DFT results

We ran PBEsol+D3(BJ) on rhombohedral Cd$_3$HgS$_3$Se in No. 160 and found that its volume per atom is 25.1 A^3/atom.
When hexagonal Pt$_2$Te in No. 194 is calculated with r2SCAN+SOC, the volume per atom is 19.5 A^3/atom.
We ran HSE12s on AlCd in P-3m1 (4 + 4 superlattice) and found that its volume per atom is 20.1 A^3/atom.
When BaSr3O4 in Pm-3m (at 8 GPa) is calculated with r²SCAN, the volume per atom is 17.0 A^3/atom.
When Hg2STe in P-4m2 (+3% biaxial strain in the (001) plane) is calculated with r2SCAN+rVV10, the volume per atom is 30.5 A^3/atom.
We ran TM on Au2AgCd in P4/mmm and found that its volume per atom is 17.6 A^3/atom.
We ran r2SCAN+rVV10 on WFe4 in Fmmm and found that its volume per atom is 12.2 A^3/atom.
We ran GGA-PBEsol on trigonal AlB$_3$P$_2$As$_2$ in No. 156 and found that its volume per atom is 14.4 A^3/atom.
When tetragonal SnGa$_4$Sb$_2$Te in No. 121 (at 4 GPa) is calculated with HSE, the volume per atom is 27.5 A^3/atom.
We ran r2SCAN+SOC on orthorhombic Pt$_2$YLa in No. 38 (-0.8% biaxial strain in the (001) plane) and found that its volume per atom is 23.5 A^3/atom.
When orthorhombic GaZnHfMg in No. 47 (+2.25% biaxial strain in the (010) plane) is calculated with HSE, the volume per atom is 18.2 A^3/atom.
When orthorhombic Mn$_7$S$_3$Te$_4$ in No. 44 is calculated with r²SCAN (remark: not the ground state), the volume per atom is 27.7 A^3/atom.
We ran MACE-MPA-0 (machine-learned potential) on orthorhombic Ga$_6$Ir$_2$CeLa in No. 38 (+2% biaxial strain in the (001) plane) and found that its volume per atom is 20.2 A^3/atom.
We ran r²SCAN on 9R-barium metasilicate (+1.2% biaxial strain in the (11-20) plane) and found that its volume per atom is 12.1 A^3/atom.
When orthorhombic Pt$_4$VMnMo$_2$ in No. 65 is calculated with r2SCAN+rVV10 (remark: doubtful), the volume per atom is 14.6 A^3/atom.
We ran GGA-PBEsol on trigonal RuNb$_5$CN$_5$ in No. 156 and found that its volume per atom is 10.7 A^3/atom.
We ran PET-OMat-S (machine-learned potential) on Mg3PCl3 in Pm-3m and found that its volume per atom is 20.6 A^3/atom.
As measured, unstrained Bi4Se3 (R-3m) has a volume of 30.08 Å³/atom (diffraction). We ran HSE06+D3(BJ) on laitakarite (Bi$_4$Se$_3$) (-3% uniaxial strain along [1-100]) and found that its volume per atom is 28.5 A^3/atom.
When tetragonal CuMgSr$_2$ in No. 99 is calculated with r²SCAN, the volume per atom is 31.7 A^3/atom.
We ran HSE on cubic Ru$_2$MnSb in No. 225 and found that its volume per atom is 14.9 A^3/atom.
When cubic copper(I) tetracyanoborate (CuBC$_4$N$_4$) in No. 215 (-3% uniaxial strain along [001]) is calculated with GGA-PBEsol, the volume per atom is 15.4 A^3/atom.
When rhombohedral SmKSe$_2$ in No. 166 (at 1 GPa) is calculated with CHGNet 0.3.0 (machine-learned potential), the volume per atom is 30.0 A^3/atom.
When monoclinic Ga$_2$TeS$_4$ in No. 12 is calculated with HSE06+D3(BJ), the volume per atom is 22.1 A^3/atom.
We ran BLYP on rhombohedral Cs$_3$PS$_3$ in No. 160 (remark: doubtful: it relaxed to a cell whose proportions differ from the given one's by over 8%) and found that its volume per atom is 40.3 A^3/atom.
When rhombohedral Bi$_2$Ag$_3$Rb$_2$Fr in No. 166 is calculated with B1WC, the volume per atom is 35.1 A^3/atom.
When cubic RhW$_3$ in No. 225 is calculated with PET-OMat-S (machine-learned potential), the volume per atom is 15.8 A^3/atom.
When monoclinic AgCa$_4$As in No. 10 is calculated with r2SCAN+D3(BJ), the volume per atom is 33.7 A^3/atom.
We ran r²SCAN on orthorhombic Ca$_4$SSe$_3$ in No. 65 and found that its volume per atom is 25.4 A^3/atom.
When orthorhombic AlZn$_2$ in No. 65 is calculated with SG4, the volume per atom is 15.0 A^3/atom.
Experiment gives TiSi2 (Fddd) a volume of 14.14 Å³/atom (diffraction). We ran r²SCAN on C40 TiSi2 in P6222 and found that its volume per atom is 14.0 A^3/atom.
Experiment gives unstrained CuInS2 (I-42d) a volume of 21.20 Å³/atom (diffraction). We ran WC on chalcopyrite CuInS2 in I-42d (-2% biaxial strain in the (100) plane) and found that its volume per atom is 20.6 A^3/atom.
When orthorhombic PbAg$_2$S$_3$ in No. 36 is calculated with GGA-PBEsol, the volume per atom is 24.5 A^3/atom.